Task: estimate the HSE06 result for Ba2Y2LiAg3 (I4mm) (-1.5% uniaxial strain along [001]) (remark: without LO-TO splitting).
Answer: top zone-centre optical mode 288 cm^-1

Task: estimate the PBEsol result for BaSi2 (P6/mmm) (-3% biaxial strain in the (11-20) plane, other dimensions held) (remark: without LO-TO splitting).
Answer: top zone-centre optical mode 476 cm^-1
When BaSi2 (orthorhombic, Pnma) is measured, the highest zone-centre phonon is 486 cm⁻¹ (film, Raman microscopy).